{"formula": "BaNi2P2O8", "sg": "No. 148", "case": "(10-10) in-plane biaxial strain of +0.5%", "xc": "DFT-r2SCAN", "largest local spin magnetic moment μ_spin [Bohr magnetons]": 1.688, "measured": "unstrained BaNi2P2O8 (R-3): ordered moment 2 μB (for Ni, 4.2 K, neutron diffraction)"}
{"formula": "MgNiO2", "sg": "No. 12", "case": "(001) in-plane biaxial strain of +1.5%", "xc": "r2SCAN+rVV10", "largest local spin magnetic moment μ_spin [Bohr magnetons]": 1.667}
{"formula": "Sr2YV3O8", "sg": "No. 123", "xc": "PBE+U", "largest local spin magnetic moment μ_spin [Bohr magnetons]": 1.870}
{"formula": "VB2O4F", "sg": "No. 145", "xc": "DFT-r2SCAN", "largest local spin magnetic moment μ_spin [Bohr magnetons]": 1.920}
{"formula": "ZnMn2O4", "sg": "No. 141", "xc": "DFT (LDA)", "remark": "not the ground state", "largest local spin magnetic moment μ_spin [Bohr magnetons]": 3.353}
{"formula": "Pb2FeBiO6", "sg": "No. 123", "xc": "LAK", "largest local spin magnetic moment μ_spin [Bohr magnetons]": 3.860}
{"formula": "CuCrS2", "sg": "No. 160", "xc": "DFT-r2SCAN", "largest local spin magnetic moment μ_spin [Bohr magnetons]": 3.047, "measured": "ordered moment 2.37 μB (for Cr, by neutron diffraction)"}
{"formula": "Ba5V3Ni2O15", "sg": "No. 164", "xc": "DFT-r2SCAN", "largest local spin magnetic moment μ_spin [Bohr magnetons]": 1.510}
{"formula": "LuMn2O4", "sg": "No. 88", "xc": "PBE+U", "largest local spin magnetic moment μ_spin [Bohr magnetons]": 3.500}
{"formula": "Nb3VO8", "sg": "No. 65", "case": "ε_[010] = -1%, uniaxial", "xc": "DFT-HSE06", "remark": "not the ground state; doubtful: the result may have an error that comes from the set-up or the analysis", "largest local spin magnetic moment μ_spin [Bohr magnetons]": 1.848}
{"formula": "Ag2MnF5", "sg": "No. 15", "xc": "DFT-r2SCAN", "largest local spin magnetic moment μ_spin [Bohr magnetons]": 3.770}
{"formula": "RbMg3NiF9", "sg": "No. 188", "xc": "PBE+U", "largest local spin magnetic moment μ_spin [Bohr magnetons]": 1.850}